Calculated properties

According to HSE, Cs2AgFeCl6 (space group No. 225) (remark: not the ground state) has an atomic volume of 28.0 Å^3/atom.
At the MACE-MPA-0 (machine-learned potential) level, InGa4Bi (space group No. 216) shows a C11 of 41.88 GPa, a C12 of 42.09 GPa and a C44 of 3.46 GPa.
At the rVV10 level, a sheet of VPt3S3Se5 (space group Cm) (2 layers) shows a largest local spin magnetic moment μ_spin of 1.068 Bohr magnetons.
According to r²SCAN, the neutral As vacancy (site 6 of 6) in InGa3Al2As6 (space group No. 1) (24-atom cell, from the pure elements) has an energy of formation of 3.91 eV.
At the HSE level, the (10-10) surface of MgPb2Se3 (space group No. 164) (7.2 Å film) shows a calculated E_g^dir of 1.647 eV.
According to MS-B86bl, the (10-10) surface of Ti3Nb3Ge2Si (space group No. 189) (11.8 Å film) has a calculated E_gap of 0.00 eV.
At the r²SCAN level, LaFe2AsN (space group Cmcm) shows a ρ_calc of 7.885 g/cm3, an average nearest-neighbor distance of 2.066 Å, a lattice parameter along the a axis of 3.871 Å, a unit cell dimension b of 10.76 Å, a lattice constant c of 6.864 Å and an average distance between As and its 6 nearest neighbours of 2.451 Å. In the lab, LaFe2AsN (Cmcm) shows a = 3.799, b = 11.115, c = 7.187 Å (300 K, powder X-ray diffraction, on the paper's own axes).
According to r²SCAN, the neutral Hf vacancy in MgSc2Hf (space group No. 166) (36-atom cell) has a D(E) averaged from about 0.4 eV below to about 0.4 eV above E_F of 1.107 states/eV per atom.
According to GGA-PBEsol, the (110) surface of TiRuFeAl (space group F-43m) (8.4 Å film) has a D(E) averaged from about 0.2 eV below to about 0.2 eV above E_F of 0.906 states/eV per atom, a spin polarization P close to the Fermi level of -36.87 % and a largest local spin magnetic moment μ_spin of 1.890 Bohr magnetons.
According to GGA-PBEsol, La3RhC4 (space group No. 2) has an atomic volume of 17.2 Å^3/atom.
According to r²SCAN, Sc6Ru4Ir (space group No. 44) has a ρ_calc of 7.390 g/cm3, an average nearest-neighbor distance of 2.721 Å, a lattice parameter along the a axis of 4.544 Å, a unit cell dimension b of 6.365 Å, a lattice constant c of 13.46 Å and an average distance between Ir and its 8 nearest neighbours of 2.770 Å.
According to PBEsol+D3(BJ), a sheet of InGeTe3 (space group P-31m) (1 layer) has an ionisation energy of 5.29 eV.
According to EV93, the (11-20) surface of FeCoNi2 (space group No. 164) (3.7 Å film) has a net magnetization of 1.58 μB/atom.
At the GGA-PBEsol level, Au3In3Sb (space group No. 148) shows an atomic volume of 23.9 Å^3/atom.
According to r²SCAN+D3(BJ), a freestanding sheet of InGaTe2 (space group No. 164) (2 layers) has a cleavage energy of 0.24 J/m².
According to GGA-PBEsol, CaRu2S6 (space group No. 162) has an E_form of -0.65 eV atom⁻¹.
According to r²SCAN, the (100) surface of CaBe2Ge2-type ThCo2P2 (4.0 Å film) has a net magnetization of 0.00 μB/atom.
At the HSE level, a Pb substitutional on Al (site 9 of 9) in PtAgCuAl9 (space group No. 99) (1 in 36) shows a substitutional energy of 1.34 eV.
According to GGA-PBEsol, the (010) surface of KRuPb2O6 (space group P21/c) (6.3 Å film) has a net magnetization of 0.08 μB/atom.
According to HSE, Na2SiN2 (space group No. 12) has a calculated E_gap of 1.05 eV.
At the LDA level, the (010) surface of CdSbO2Cl (space group No. 11) (6.0 Å film) shows an ionisation energy of 6.01 eV.
At the GGA-PBEsol level, the (100) surface of CoPtCu (space group No. 107) (10.6 Å film) shows a calculated E_gap of 0.00 eV.
According to SOGGA11, the neutral Ga vacancy (site 2 of 3) in YCu6Ga6 (space group No. 12) (26-atom cell, from the pure elements) (remark: doubtful: it includes the strain energy of another functional's geometry) has an energy of formation of 0.82 eV.
At the r²SCAN+rVV10 level, Mo4Al3SiGe4 (space group No. 44) shows an atomic volume of 14.7 Å^3/atom.
At the PBEsol+DMFT level, HfNi7Mn8 (space group No. 65) (middle pair) shows a largest paramagnetic-state d-shell local moment at long times of 3.608 Bohr magnetons and a largest instantaneous d-shell magnetic moment of 3.746 Bohr magnetons.
According to LDA, a neutral Ag-on-Ga antisite in AgGaSe2O8 (space group C2/m) (48-atom cell, from the pure elements) (remark: doubtful: it includes the strain energy of another functional's geometry) has an energy of formation of 5.05 eV.
According to GW (G₀W₀@r²SCAN), the neutral S vacancy in Mg2STe (space group No. 160) (64-atom cell) has a calculated largest energy gap near the Fermi level of 2.765 eV and a calculated occupied-unoccupied gap of 2.765 eV.
At the HSE06+D3 level, ZrP2O6F2 (space group No. 164) shows a calculated E_g^dir of 6.095 eV.
At the GGA-PBEsol level, Hf4SbAs (space group No. 63) shows a calculated E_gap of 0.00 eV.
At the GGA-PBEsol level, Ag2GaBO4 (space group No. 82) shows a G_VRH of 24.38 GPa, a polycrystalline Young's modulus (Hill) of 69.46 GPa, a C11 of 204.2 GPa, a C12 of 137.0 GPa and a C13 of 135.1 GPa.
According to GGA-PBEsol, Mg4RhPd2Au (space group No. 166) has an E_form of -0.60 eV atom⁻¹.
According to BEEF-vdW, WPtCu (space group No. 129) has a D(E) averaged from about 0.2 eV below to about 0.2 eV above E_F of 0.433 states/eV per atom.